First-principles data

crystal & space group & case & functional & remark & result & measured \\
\hline
Pd14VSc & P4/mmm & neutral Pd vacancy defect (site 1 of 5), 32 atoms per supercell & r2SCAN+rVV10 & - & DOS within ~0.4 eV of E_F 1.105 states/eV per atom; spin polarization ratio near the Fermi energy 17.78 %; total spin magnetic moment of the cell 2.312 μB; highest spin magnetic moment among all atomic sites 1.728 μB & - \\
Pt3Co & Pmmm & - & MACE-MPA-0 (machine-learned potential) & - & heat of formation -0.1 eV atom⁻¹ & - \\
chalcopyrite ZnGeP2 & - & substitutional Se on the Ge site, doped with 10% selenium & DD-r2SCANH & - & computed widest DOS gap near the Fermi level E_F 1.152 eV; computed gap between the highest occupied and lowest unoccupied levels 1.152 eV & undoped ZnGeP2 (chalcopyrite, I-42d): band gap = 2.2 eV (0 K, direct) \\
FeCo3Pt & P21/m & - & PBEsol+SOC & - & computed energy band gap 0.0 eV & - \\
AlAgTeSe & I212121 & - & HSE06 & - & polycrystalline shear modulus in the Voigt-Reuss-Hill approximation 17.94 GPa; E_VRH 48.01 GPa; energy of mixing ΔE_mix (reference states: AgAlSe2 and AgAlTe2, both in space group P-4m2) 8.507 meV per atom; Poisson's ratio (Voigt–Reuss–Hill average) 0.339; speed of sound (longitudinal, polycrystalline) 3.781 km s⁻¹; speed of sound (shear waves, polycrystal) 1.868 km s⁻¹ & - \\
Zr2HfS3Te3 & P1 & 2D form, 3-layer & rVV10 & - & mean nearest-neighbour distance 2.661 Å; distance between the outermost atomic planes 16.98 Å; average layer spacing d_avg 6.524 Å & - \\
ordered Cd0.4Hg0.6S0.2Te0.8 & Cm & - & HSE06 & - & computed widest DOS gap near the Fermi level E_F 0.222 eV; computed gap between the highest occupied and lowest unoccupied levels 0.222 eV & - \\
Rb2CuAuCl6 & I4/mmm & (100) surface, 10.5 Å film & r²SCAN & - & IP 6.0 eV & - \\
W3PN2 & P-62c & - & mBEEF & - & heat of formation 0.2 eV atom⁻¹ & - \\
RhMnHf2 & Fm-3m & (1 1 0) surface, 11.2 Å thick film & r²SCAN & doubtful: it includes the strain energy of another functional's geometry & E_surf 2.0 J m⁻² & - \\
ordered Cu3In0.5Ga0.5 & P-6m2 & neutral antisite In on the Cu sublattice (site 1 of 2), 24 atoms per supercell & HSE06 & - & DOS within ~0.4 eV of E_F 0.239 states/eV per atom & - \\
YCo2Ga2 & I4/mmm & (100) surface, 8.0 Å film & HSEsol & doubtful: it includes the strain energy of another functional's geometry & E_surf 2.2 J m⁻² & - \\
ordered Ag3In0.25Al0.75 & P4/mmm & neutral N interstitial defect, 32 atoms per supercell & r²SCAN & - & maximum atomic displacement in the host lattice 0.386 Å & - \\
CaSnO3 & R-3 & (10-11) surface, 9.1 Å film & HSE06 & - & IP 6.0 eV & CaSnO3 (Pnma): ionisation energy = 8.305 eV (film, 12 nm, in situ UPS) \\
ordered TaPtSe2.5Te1.5 & P3m1 & neutral antisite Se on the Te sublattice (site 2 of 3), supercell size: 36 atoms, reference: pure elements & HSE06+D3(BJ) & doubtful: it includes the strain energy of another functional's geometry & formation energy E_f -0.5 eV & - \\
Cu2Pt2Co & R3m & (11-20) surface, 5.3 Å thick film & PBEsol & - & DOS within ~0.2 eV of E_F 0.821 states/eV per atom; spin polarization ratio near the Fermi energy -51.71 %; highest spin magnetic moment among all atomic sites 1.988 μB & - \\